{"formula": "PbCl4", "sg": "C2/c", "xc": "DD-r2SCANH", "calculated lowest direct bandgap [eV]": 4.308}
{"formula": "AlWO4", "sg": "C2/m", "case": "biaxially strained by +1% in the (010) plane", "xc": "r²SCAN", "calculated lowest direct bandgap [eV]": 1.414}
{"formula": "LaYMo2N6", "sg": "Amm2", "case": "-2.25% biaxial strain in the (010) plane", "xc": "HSE", "calculated lowest direct bandgap [eV]": 1.670}
{"formula": "Ca2BaF6", "sg": "Immm", "case": "in the BaPb2F6 lattice", "xc": "HSE", "calculated lowest direct bandgap [eV]": 8.210}
{"formula": "Zn2SiO4", "sg": "I-42d", "xc": "B1WC", "calculated lowest direct bandgap [eV]": 4.447, "measured": "Zn2SiO4 (willemite, R-3): band gap 5.4 eV"}
{"formula": "SnCd4GeO8", "sg": "C2/m", "case": "+1.5% (010) biaxial strain, out-of-plane dimension fixed", "xc": "HSE12", "calculated lowest direct bandgap [eV]": 2.299, "E_strained − E_unstrained [meV per atom]": 6.172, "mean biaxial stress (tension positive) [GPa]": 4.850}
{"formula": "TlSbTeO6", "sg": "P312", "xc": "GGA-PBEsol", "calculated lowest direct bandgap [eV]": 1.836}
{"formula": "GaPSSe3", "sg": "P1", "xc": "HSE", "calculated lowest direct bandgap [eV]": 2.950}
{"formula": "SnCu2CdTe3Se", "sg": "Cm", "xc": "HSE", "calculated lowest direct bandgap [eV]": 0.675}
{"formula": "ScNiAs", "sg": "F-43m", "case": "-0.5% biaxial strain in the (001) plane", "xc": "r2SCAN0", "calculated lowest direct bandgap [eV]": 2.223}
{"formula": "Mg2GeO4", "sg": "Fd-3m", "case": "+1.2% uniaxial strain along [001]", "xc": "HSE", "calculated lowest direct bandgap [eV]": 5.163, "measured": "Mg2GeO4 (spinel, Fd-3m): optical gap 5.1 eV (film, spectroscopic ellipsometry)"}
{"formula": "FeAsTe", "sg": "P21/c", "xc": "HISS", "calculated lowest direct bandgap [eV]": 1.808}
{"formula": "chalcopyrite CuBSe2", "sg": "I-42d", "case": "-4.5% biaxial strain in the (100) plane", "xc": "r²SCAN", "calculated lowest direct bandgap [eV]": 1.427}
{"formula": "ordered GaP0.8Sb0.2", "sg": "Imm2", "case": "+1% (100) biaxial strain, out-of-plane dimension fixed", "xc": "DD-r2SCANH", "calculated lowest direct bandgap [eV]": 1.382}
{"formula": "ordered In0.5Ga0.5N", "sg": "R-3m", "case": "biaxially strained by +1.6% in the (10-10) plane", "xc": "r2SCANh", "calculated lowest direct bandgap [eV]": 1.688, "measured": "In0.5Ga0.5N (alloy, wurtzite, P63mc): band gap 1.75 eV (film, 295 K, optical absorption)"}
{"formula": "GaBa2O3Br", "sg": "P4/nmm", "case": "in the Ba2InO3Br lattice", "xc": "GW (G0W0 from PBE)", "calculated lowest direct bandgap [eV]": 2.781}
{"formula": "Pd3Rb2Se4", "sg": "Fmmm", "case": "in the Cs2Pd3Se4 lattice", "xc": "HSE", "calculated lowest direct bandgap [eV]": 1.970}
{"formula": "2H-MoTe2", "sg": "P63/mmc", "case": "-1.5% uniaxial strain along [1-100], other dimensions held", "xc": "HSE", "calculated lowest direct bandgap [eV]": 1.476, "measured": "MoTe2 (P63/mmc): smallest direct gap 1.06 eV (roughly, as the A exciton's energy, at an unstated temperature, by spectroscopic ellipsometry, on exfoliated multilayer flakes)"}
{"formula": "rhombohedral Al4C3", "case": "under uniaxial strain of +2.4% in the [11-20] direction, other dimensions fixed", "xc": "r²SCAN", "calculated lowest direct bandgap [eV]": 2.344}
{"formula": "SnCd3Se4", "sg": "I-42m", "case": "+2% [100] uniaxial strain", "xc": "HSEsol", "calculated lowest direct bandgap [eV]": 2.057, "E_strained − E_unstrained [meV per atom]": 0.704, "σ_uniaxial (tensile > 0) [GPa]": 0.389}
{"formula": "IrCsTe2", "sg": "P63/mmc", "xc": "DSH", "calculated lowest direct bandgap [eV]": 1.716}
{"formula": "Ag2CdSiTe4", "sg": "I-42m", "xc": "TM", "calculated lowest direct bandgap [eV]": 0.457}
{"formula": "Zn2Mg2SeS3", "sg": "C2", "xc": "HSE", "calculated lowest direct bandgap [eV]": 3.635}
{"formula": "ottemannite (Sn2S3)", "sg": "Pnma", "case": "+1.5% [010] uniaxial strain", "xc": "PBEsol0", "calculated lowest direct bandgap [eV]": 1.962, "E_strained − E_unstrained [meV per atom]": 1.248, "σ_uniaxial (tensile > 0) [GPa]": 1.140}
{"formula": "CsHS", "sg": "P21/m", "case": "biaxially strained by +1% in the (010) plane", "xc": "HSE", "calculated lowest direct bandgap [eV]": 4.226}
{"formula": "ordered Hf0.5Ti0.5O2", "sg": "C2/m", "xc": "DFT-LDA", "calculated lowest direct bandgap [eV]": 2.899}
{"formula": "TiMgO3", "sg": "Cmcm", "xc": "HSE", "calculated lowest direct bandgap [eV]": 3.823, "measured": "TiMgO3 (geikielite, R-3): band gap 3.7 eV"}
{"formula": "SrBe2P2", "sg": "I4/mmm", "xc": "HSE03", "calculated lowest direct bandgap [eV]": 1.320}
{"formula": "α-GeTe", "sg": "R3m", "case": "+1% [1-100] uniaxial strain", "xc": "DFT-LDA", "calculated lowest direct bandgap [eV]": 0.503}
{"formula": "Ga2ZnSiO6", "sg": "P-3m1", "case": "in the ZnGa2GeO6 lattice", "xc": "HISS", "calculated lowest direct bandgap [eV]": 3.013}
{"formula": "CaSrBa2O4", "sg": "P2/m", "xc": "HSE", "calculated lowest direct bandgap [eV]": 3.615}
{"formula": "stannite SnZnAg2S4", "xc": "vdW-DF3-opt1", "remark": "doubtful: the gap is so narrow that the bands may be crossed or inverted", "calculated lowest direct bandgap [eV]": 0.086}